BaPbSn2F8, neutral F vacancy (site 3 of 4) in a sheet, 24-atom cell / PBEsol / total magnetic moment per cell 1 Bohr magnetons / highest spin moment of any atom 0.392 Bohr magnetons
orthorhombic TaW (Cmmm), (010)-oriented surface, film 11.5 angstroms in thickness / PBE / specific surface energy 2.72 J/m^2
Sb2S3 (R-3m), sheet, 2 layers / PBE+D3(BJ) / electron effective mass m* 0.15 m0
monoclinic MgV2O6 (C2/m) / PBEsol / volume 13.2 Å³/atom [expt.: volume = 11.28 Å³/atom (diffraction)]
SnPtS4, sheet / HSE06@PBE / EA 4.54 eV
NaLiAg2Cl4 (Pmm2), neutral Ag interstitial, 32-atom cell / PBE+D3(BJ) / computed max. energy gap near EF 1.362 eV / computed highest occupied to lowest unoccupied eigenvalue gap 0.000 eV
CSi3 (P3m1), (11-20) surface, 10.1 Å film / optB88-vdW / density of states within about 0.2 eV of the Fermi energy 0.128 states/eV per atom
rhombohedral NaBiSSe (R3m) / PBE / volume 26.0 Å³/atom
monoclinic W2MoGeSi5 (Cm), neutral Ge antisite on the Si site (next to 1 Mo, 5 Si and 4 W), 27-atom supercell / r²SCAN+SOC / density of states within about 0.4 eV of the Fermi energy 0.115 states/eV per atom
rhombohedral GeC (R-3m), (11-20)-oriented surface, film 13.0 angstroms in thickness / PBE / specific surface energy 1.30 J/m^2
orthorhombic TiVO4 (Pmn21), (100)-oriented surface, film 7.3 angstroms in thickness / PBE / ionisation energy 4.22 eV
monoclinic In3GaAs2Sb2 (Pm) / LAK / density of states within about 0.4 eV of the Fermi energy 0.048 states/eV per atom
MgZnO2 (P3m1), (11-20) surface, 8.2 Å film / r²SCAN+rVV10 / computed energy band gap 2.57 eV [expt.: MgZnO2 (alloy, P63mc): band gap = 4.5 eV (film)]
trigonal Al3PAs2 (P3m1), (11-20)-oriented surface, film 4.0 angstroms in thickness / vdW-DF-cx / computed minimum direct band gap 2.247 eV
monoclinic MgZn2Cd2O5 (Cm) / PBEsol / computed energy band gap 0.42 eV
monoclinic Sc3InAlN5 (Cm), (010)-oriented surface, film 8.9 angstroms in thickness / PBEsol / average nearest-neighbor distance 2.127 angstrom / slab thickness d between the centres of the outermost atoms 6.769 angstrom / minimum atomic pair distance r_min 2.054 angstrom
rhombohedral HfTaC2 (R-3m) / optB88-vdW / density of states within about 0.4 eV of the Fermi energy 0.267 states/eV per atom
trigonal In2PSb (P3m1) / PBEsol (remark: doubtful) / density of states within about 0.4 eV of the Fermi energy 0.072 states/eV per atom
Nb4CN2 (I4/mmm) / PBE / unit-cell parameter a 4.429 angstrom / c lattice constant 8.738 angstrom / crystallographic density Dx 7.976 g/cm3 / average nearest-neighbor distance 2.155 angstrom / minimum atomic pair distance r_min 2.116 angstrom
pyrite-type PtAs2, S substitutional on As, 6.25% S substitution / PBEsol / computed highest occupied to lowest unoccupied eigenvalue gap 0.000 eV
rhombohedral GaP (R-3m), neutral interstitial H atom, 28-atom cell, Ga-rich growth conditions / PBEsol / defect formation enthalpy ΔHf 1.27 eV
rhombohedral CdInAlO4 (R3m), (11-20)-oriented surface, film 6.6 angstroms in thickness / SevenNet-l3i5 (machine-learned potential) / specific surface energy 0.77 J/m^2
rhombohedral Hg4ZnS5 (R3m), (11-20)-oriented surface, film 8.3 angstroms in thickness / PBE / computed energy band gap 0.94 eV
hexagonal MoSeTe (P63mc), 2D sheet, 1-layer-thick film / MACE-MPA-0+D3(BJ) (machine-learned potential) / cleavage energy 0.57 J/m^2
chalcopyrite LiInTe2, (110)-oriented surface, film 6.9 angstroms in thickness / PBE / average nearest-neighbor distance 2.742 angstrom / slab thickness d between the centres of the outermost atoms 5.099 angstrom / minimum atomic pair distance r_min 2.675 angstrom
InSi9C10 (Pm), close pair / AM05 (remark: doubtful: it includes the strain energy of another functional's geometry) / energy change ΔE on forming the pair from isolated defects -0.446 eV
monoclinic YScIn2Al8N12 (Cm) / PET-OMat-S (machine-learned potential) / bulk modulus B0 165 GPa
hexagonal AgAl (P-6m2), neutral Ag vacancy defect, in-plane strain: +0.8% biaxial, plane: (0001), cell size: 36 atoms, μ_Ag at the Ag-rich limit / PBEsol / defect formation enthalpy ΔHf 0.52 eV
CsICl2 (R-3m), (11-20) surface, 15.0 Å film / HSE06@PBE / computed minimum direct band gap 3.403 eV
ZrCl4 (P-1), S substituting for Cl (2-fold site), 1 in 24 / LDA / computed max. energy gap near EF 2.363 eV / computed highest occupied to lowest unoccupied eigenvalue gap 0.461 eV
monoclinic Ga4AsPSb2 (Pm), S substitutional on P, site fraction 1/4 / PBE / ΔE_sub 0.21 eV
CoAuTl2Al2 (R-3m), (11-20) surface, 8.4 Å film / r2SCAN (remark: doubtful: it includes the strain energy of another functional's geometry) / specific surface energy 0.96 J/m^2